La5Au (space group P4/mmm, tetragonal) / DFT-r2SCAN / average volume per atom: 33.3 Å³ per atom
CaAgIn (space group I4/mmm, tetragonal) / DFT (LDA) / average volume per atom: 24.4 Å³ per atom
Ta4As3P5 (space group P1) / SCAN+rVV10 / average volume per atom: 16.4 Å³ per atom
CaYGe2 (space group Amm2, orthorhombic) / DFT-r2SCAN / average volume per atom: 23.4 Å³ per atom
CdSe (space group R3m, rhombohedral), -3% uniaxial strain parallel to [1-100] / DFT-PBEsol / average volume per atom: 27.9 Å³ per atom; vs measured: unstrained CdSe (P63mc): volume = 28.05 Å³/atom (diffraction)
BaAlF6 (space group Fm-3m, cubic) / DFT (LDA) / average volume per atom: 19.9 Å³ per atom
Ta5Nb (space group P4/mmm, tetragonal) / MS-PBEl / average volume per atom: 17.8 Å³ per atom
Sc3Zr (space group I4/mmm, tetragonal) / DFT-PBEsol / average volume per atom: 22.8 Å³ per atom
AlB2PAs2 (space group Imm2), +2.4% uniaxial strain along [010] / DFT-HSE06 / average volume per atom: 15.9 Å³ per atom
V2CGe (space group P63/mmc, hexagonal), at p = 6 GPa / DFT (LDA) / average volume per atom: 11.0 Å³ per atom
CdHgZn2S4 (space group P-42m, tetragonal) / PET-OMAD-S (machine-learned potential) / average volume per atom: 21.9 Å³ per atom
Ga2SiS (space group I-42d, tetragonal) / r²SCAN-L / average volume per atom: 21.6 Å³ per atom
YCoAl2 (space group Cmcm, orthorhombic) / PET-OMat-S (machine-learned potential) / average volume per atom: 17.7 Å³ per atom
CaCu2SiP (space group I4mm, tetragonal) / DFT-HSE06 / average volume per atom: 15.9 Å³ per atom
Sc3GaO6 (space group Cmc21, orthorhombic), at p = 12 GPa / DFT-PBEsol / average volume per atom: 10.2 Å³ per atom
Li2SrS2 (space group P-3m1, trigonal) / WC / average volume per atom: 20.2 Å³ per atom
AgScIrPt (space group F-43m) / PET-MAD-S 1.6 (machine-learned potential) / average volume per atom: 16.2 Å³ per atom
La4CuZn (space group P4/mmm, tetragonal) / HSE03 / average volume per atom: 30.7 Å³ per atom
In3NAs2 (space group P3m1, trigonal) / DFT-HSE06 / average volume per atom: 23.8 Å³ per atom
ZnGa2STe2Se (space group P1, triclinic), biaxial ε_∥ = +0.8%, (100) plane / rev-vdW-DF2 / average volume per atom: 27.4 Å³ per atom
NaTaOCl4 (space group C2, monoclinic) / r²SCAN+D3(BJ) / average volume per atom: 22.4 Å³ per atom
MgLa3Y2 (space group P4/mmm, tetragonal) / SevenNet-0 (machine-learned potential) / average volume per atom: 33.7 Å³ per atom
CsPSSe2 (space group Immm, orthorhombic), -1.6% uniaxial strain parallel to [100] / PET-OMAD-S (machine-learned potential) / average volume per atom: 31.4 Å³ per atom
SnPb3Se2Te2 (space group Fmm2, orthorhombic) / MACE-MPA-0 (machine-learned potential) / average volume per atom: 33.2 Å³ per atom